First-principles data

revPBE run on TiSn2S6, freestanding sheet, biaxial in-plane strain ε = +2.25% finished: theoretical lowest direct bandgap = 1.004 eV
PBEsol0 run on TaN (I4_1md, no. 109), (110)-plane biaxial strain: -1.5% (remark: doubtful: the step to a band edge, which was taken from another method's bands, may not hold here) finished: theoretical lowest direct bandgap = 2.051 eV
LDA (VWN) run on MoSe2, freestanding sheet finished: theoretical lowest direct bandgap = 1.450 eV
optB86b-vdW run on Ba2ZrTiO6 (Pmm2, no. 25), external pressure of 6 GPa finished: theoretical lowest direct bandgap = 2.709 eV
PBEsol run on In3Al5N8 (Cm, no. 8) finished: theoretical lowest direct bandgap = 1.403 eV
mBJ run on Au2BiScO4 (P-3m1, no. 164) finished: theoretical lowest direct bandgap = 2.422 eV
HSE06 run on Mg2SSe (P-4m2, no. 115) finished: theoretical lowest direct bandgap = 3.744 eV
rev-vdW-DF2 run on Sc3InAl2N6 (C2, no. 5), -2% strain applied along the [001] axis finished: theoretical lowest direct bandgap = 1.683 eV
GW (G0W0 from PBE) run on sinoite (Si2N2O), (010)-plane biaxial strain: -3% finished: theoretical lowest direct bandgap = 7.618 eV
GW (G0W0 from PBE) run on K2TaNbO6 (R3m), -2.25% biaxial strain in the (0001) plane finished: theoretical lowest direct bandgap = 3.372 eV
r2SCAN run on SnGe3Te4 (Cm, no. 8), (001)-plane biaxial strain: -1.5% finished: theoretical lowest direct bandgap = 0.614 eV
GLLB-SC run on MgZn3S4 (P3m1, no. 156) finished: theoretical lowest direct bandgap = 3.974 eV [expt.: Zn0.75Mg0.25S (alloy, P63mc): band gap = 3.95 eV (film, 300 K, optical transmission)]
PBE0@PBE run on wurtzite MgO (P6_3mc, no. 186) finished: theoretical lowest direct bandgap = 5.776 eV [expt.: MgO (rock salt, Fm-3m): band gap = 7.83 eV]
HSE06@PBE run on Na2LiAlH6 (Fm-3m), -1% uniaxial strain along [110] finished: theoretical lowest direct bandgap = 3.867 eV
PBE0@PBE run on AlGe2TaO6 (Fm-3m, no. 225), external pressure of 6 GPa finished: theoretical lowest direct bandgap = 3.783 eV
LDA run on WSSe (P3m1, no. 156) finished: theoretical lowest direct bandgap = 1.011 eV [expt.: WSSe (alloy, P63/mmc): optical gap = 1.77 eV (1 layer, micro-photoluminescence peak)]